With PBE, we obtain for tetragonal Sn₂CdCa (P4/mmm, tetragonal) ((001) biaxial strain, ε = -1.2%) a lowest optical phonon at the zone centre (negative if imaginary) of 56.66 cm⁻¹. With PET-OMat-S (machine-learned potential), we obtain for a sheet of GaS a lowest optical phonon at the zone centre (negative if imaginary) of 68.15 cm⁻¹. Calculations on cubic perovskite LAO (at 2 GPa) with r²SCAN yield a calculated smallest direct gap of 4.161 eV. In experiments on LaAlO3 (perovskite, R-3c) at ambient pressure, the band gap is 5.6 eV. Calculations on monoclinic Si₂CGe (Cm, monoclinic) (uniaxial [100] strain of +3%, laterally clamped) with PBE yield a calculated band gap of 0.00 eV. With Stillinger-Weber (force field), we obtain for wurtzite zinc(II) selenide (P6₃mc, hexagonal) (+1.5% biaxial strain in (0001), no Poisson relaxation) an energy relative to the unstrained cell of 4.726 meV/atom and a mean in-plane stress, positive in tension of 2.218 GPa. With SevenNet-l3i5 (machine-learned potential), we obtain for monoclinic MgSr₂B₂Se₆ (C2/m, monoclinic) a volume of 25.4 Å³/atom. Calculations on monoclinic Re₇Ti (P2/m, monoclinic) with SevenNet-0 (machine-learned potential) yield a formation energy of -0.10 eV/atom. With WC, we obtain for Ruddlesden-Popper Sr2TiO4 (I4/mmm) (at 4 GPa) (remark: doubtful) a mean electron effective mass of 0.57 m_e. With PBEsol, we obtain for tetragonal InScYN₃ (I4mm, tetragonal) ((100) biaxial strain, ε = +1%) (remark: doubtful) a mean electron effective mass of 0.28 m_e. With optB88-vdW, we obtain for trigonal Mo₂W (P3̄m1, trigonal) ((0001) biaxial strain, ε = +1%) (remark: without LO-TO splitting) a highest zone-center phonon frequency of 223 cm-1. With PBE, we obtain for Pb2MgBr6 (P-3m1) a mean electron effective mass of 0.55 m_e. With SevenNet-l3i5 (machine-learned potential), we obtain for tetragonal Ni₃Pt₃CoMn (P4̄m2, tetragonal) a lowest optical phonon at the zone centre (negative if imaginary) of 84.78 cm⁻¹. Calculations on wurtzite cadmium selenide with PBEsol yield a volume of 28.0 Å³/atom. Experiment gives CdSe (P63mc) a volume of 28.05 Å³/atom (diffraction). With PBE, we obtain for cubic AgK₂AsI₆ (Fm3̄m, cubic) (at 2 GPa) a lattice constant a of 11.42 Å, a density of 4.561 g/cm³ and a mean distance to the nearest neighbour of 3.073 Å. With PET-MAD-S 1.6 (machine-learned potential), we obtain for orthorhombic NbMo₂TiSi₄ (Pmm2, orthorhombic) a bulk modulus of 167 GPa. Calculations on palmierite-type Nb₂Ba₃O₈ (R3̄m, rhombohedral) with r²SCAN (remark: doubtful) yield a shortest distance from Ba to its first shell of neighbours of 2.569 Å. Calculations on a sheet of SnBr2 with PW91 yield an ionization energy of 6.56 eV. With PBEsol, we obtain for lonsdaleite silicon a volume of 20.0 Å³/atom. As measured, Si (Fd-3m) has a volume of 20.02 Å³/atom (298 K, diffraction). Calculations on hexagonal WMoS₂Se₂ (P6̄m2, hexagonal) ((0001) biaxial strain, ε = +0.75%) with LDA yield a hole mass (harmonic mean over directions) of 0.672 m_e. With PBEsol, we obtain for rhombohedral ordered RuGe₀.₂₅Si₀.₇₅ (R3, rhombohedral) ((0001) biaxial strain, ε = -4.5%) a volume of 12.5 Å³/atom. With revPBE, we obtain for tetragonal BiNa (P4/mmm, tetragonal) (at 1 GPa) (remark: without LO-TO splitting) a highest zone-center phonon frequency of 159 cm-1. With PBEsol, we obtain for cubic ordered In₀.₇₅Ga₀.₂₅P (P4̄3m, cubic) a formation energy of -0.24 eV/atom. Calculations on tetragonal Mn₃Fe₁₃ (P4/mmm, tetragonal) ((001) biaxial strain, ε = -0.75%) with PBEsol yield a calculated band gap of 0.00 eV. Calculations on orthorhombic TaBiSe₄ (Cmmm, orthorhombic) with MACE-MPA-0 (machine-learned potential) yield a lowest optical phonon at the zone centre (negative if imaginary) of -59.80 cm⁻¹. With rev-vdW-DF2, we obtain for orthorhombic Ni₂OSBr₂ (Pmm2, orthorhombic) (at 3 GPa) a longest distance from Br to its first shell of neighbours of 2.398 Å and a change in volume of -7.008 %. Calculations on monoclinic ordered Ge₀.₂Si₀.₈ (C2/m, monoclinic) with PBEsol yield a shear modulus (Hill average) of 59.60 GPa, a Young's modulus (Hill average) of 146.1 GPa, a Poisson's ratio (Hill average) of 0.226, a Vickers hardness (empirical estimate) of 8.999 GPa and a longitudinal speed of sound in a polycrystal of 7.497 km/s. Measurements on Ge0.2Si0.8 (alloy, Fd-3m) find a Young's modulus of 141 GPa (polycrystal, n-type, spark plasma sintered, nanoindentation), a Poisson's ratio of 0.235 (polycrystal, n-type, ball milled and hot pressed) and a nanoindentation hardness of 13.7 GPa (polycrystal, n-type, ball milled, spark plasma sintered). Calculations on MnFe2Ga (I4/mmm) (+0.75% biaxial strain in the (001) plane) with WC yield a net magnetic moment of 0.00 μB/atom. Calculations on stibnite-type bismuth(III) sulfide ((001) biaxial strain, ε = +1.2%) with HSE06 yield a calculated band gap of 2.02 eV. Measurements on unstrained Bi2S3 (orthorhombic, Pnma) find a band gap of 1.25 eV. Calculations on hexagonal CoRh (P6̄m2, hexagonal) with LDA yield a density of states within about 0.2 eV of the Fermi level of 1.412 states/eV per atom, a mean Fermi velocity of 3.053 10⁵ m/s, a spin polarisation near the Fermi level of 1.64 % and a largest spin moment on one atom of 1.801 μB. Calculations on cubic CdFeCs₂C₆N₆ (Fm3̄m, cubic) ((001) biaxial strain, ε = +2.4%) with PBE yield a volume of 20.4 Å³/atom. Calculations on SnSe (F-43m) with SevenNet-0 (machine-learned potential) (remark: doubtful: it includes the strain energy of another functional's geometry) yield an energy relative to the Pnma structure of 191.5 meV/atom. Calculations on stannite Cu2ZnGeSe4 (I-42m) with PBEsol yield a volume of 21.5 Å³/atom. Experimentally, it has a volume of 21.73 Å³/atom (diffraction).